First-principles data

r2SCAN0 run on ilmenite NiTiO3 (R-3), +1.5% uniaxial strain along [1-100] (remark: not the ground state) finished: magnetic moment per atom = 0.40 Bohr magnetons per atom; vs expt.: unstrained NiTiO3 (R-3): saturation moment per atom 0.446 μB (in a saturating field, 1.5 K, pulsed-field magnetisation)
hybrid DFT (HSE06) run on Hf₂CO (P4/mmm, tetragonal) finished: compression modulus = 250 GPa
DFT (LDA) run on alpha-ThSi2-type LaGe₂, under uniaxial strain of +1.5% in the [001] direction (remark: doubtful) finished: D(E) averaged from about 0.2 eV below to about 0.2 eV above EF = 0.388 states/eV per atom
optB86b-vdW run on La₂Mn₂O₃Te₂ (I4/mmm, tetragonal), at the lattice parameters of La₂Mn₂O₃Se₂ finished: D(E) averaged from about 0.2 eV below to about 0.2 eV above EF = 0.148 states/eV per atom, maximum atom-resolved spin moment = 3.917 Bohr magnetons
DFT-PBEsol run on FeCo₂Ga₃ (P4/mmm, tetragonal) finished: calculated band gap Eg = 0.00 eV
DD-r2SCANH run on BeHgZn₂Te₄ (P4̄m2, tetragonal) finished: calculated band gap Eg = 1.90 eV
DFT (r2SCAN) run on AgCuTlInSe₄ (I4̄, tetragonal) finished: frequency of the lowest Γ-point optical mode (negative values denote imaginary frequencies) = 35.95 cm-1
r2SCAN+D3(BJ) run on CsAgO₂ (C2/c, monoclinic) finished: hole conductivity effective mass (directional harmonic mean) = 2.685 m_e